Q: What does GGA-PBEsol give for cubic HfSiO$_4$ (No. 216) (remark: without LO-TO splitting)?
A: The top zone-centre optical mode is 1071 cm^-1.
Measurements on HfSiO4 (I41/amd) find a highest zone-centre phonon of 1022 cm⁻¹ (powder, Raman spectroscopy).

Q: What does GGA-PBEsol give for Ta2CS (R-3m) (-3.6% biaxial strain in the (10-10) plane) (remark: without LO-TO splitting)?
A: The top zone-centre optical mode is 768 cm^-1.

Task: estimate the PBEsol+D3 result for tetragonal LiO$_4$I (No. 88) (remark: without LO-TO splitting).
Answer: top zone-centre optical mode 707 cm^-1

Q: What does GGA-PBE give for tetragonal SrPb$_2$F$_6$ (No. 139) (remark: without LO-TO splitting)?
A: The top zone-centre optical mode is 391 cm^-1.

Q: What does rigid-ion Morse (force field) give for tetragonal rutile SnO$_2$ (+3.6% shear strain between [001] and [100]) (remark: without LO-TO splitting)?
A: The top zone-centre optical mode is 859 cm^-1.
Measurements on unstrained SnO2 (rutile, P42/mnm) find a highest zone-centre phonon of 776 cm⁻¹ (B2g Raman).

Task: estimate the MACE-MPA-0 (machine-learned potential) result for NaLiTa2O6 (R3) (remark: without LO-TO splitting).
Answer: top zone-centre optical mode 917 cm^-1

Task: estimate the DFT-LDA result for a freestanding sheet of FeSe (+0.5% biaxial strain in its plane) (remark: doubtful; without LO-TO splitting).
Answer: top zone-centre optical mode 355 cm^-1

Task: estimate the MACE-MPA-0 (machine-learned potential) result for rhombohedral Sn$_2$CuAuNi$_4$ (No. 166) (remark: without LO-TO splitting).
Answer: top zone-centre optical mode 188 cm^-1

Task: estimate the GGA-PBEsol result for In2AlP2Sb (Imm2) (+1.5% biaxial strain in the (100) plane) (remark: without LO-TO splitting).
Answer: top zone-centre optical mode 362 cm^-1

Q: What does DFT-LDA give for trigonal HfSSe (No. 156) (+1.5% biaxial strain in the (0001) plane, other dimensions held) (remark: without LO-TO splitting)?
A: The top zone-centre optical mode is 295 cm^-1.

Task: estimate the PET-OMat-S (machine-learned potential) result for trigonal GaScN$_2$ (No. 156) (on the lattice of InGaN2) (remark: without LO-TO splitting).
Answer: top zone-centre optical mode 572 cm^-1

Task: estimate the GGA-PBE result for TaTe4 (P4/mcc) (-3.6% biaxial strain in the (001) plane) (remark: without LO-TO splitting).
Answer: top zone-centre optical mode 180 cm^-1

Q: What does PET-OMat-S (machine-learned potential) give for trigonal Al$_3$NiPt (No. 156) (remark: without LO-TO splitting)?
A: The top zone-centre optical mode is 370 cm^-1.

Task: estimate the GGA-PBE result for Heusler MnNi$_2$Ge (remark: without LO-TO splitting).
Answer: top zone-centre optical mode 236 cm^-1

Task: estimate the PET-OMat-S (machine-learned potential) result for cubic Ru$_3$NiSi$_8$ (No. 221) (remark: without LO-TO splitting).
Answer: top zone-centre optical mode 364 cm^-1

Task: estimate the GGA-PBE result for zinc-blende CdS (No. 216) (at 8 GPa) (remark: without LO-TO splitting).
Answer: top zone-centre optical mode 266 cm^-1
When CdS (F-43m) is measured, the highest zone-centre phonon is 246 cm⁻¹ (film, 4.1 nm, 100 K, in situ resonant Raman).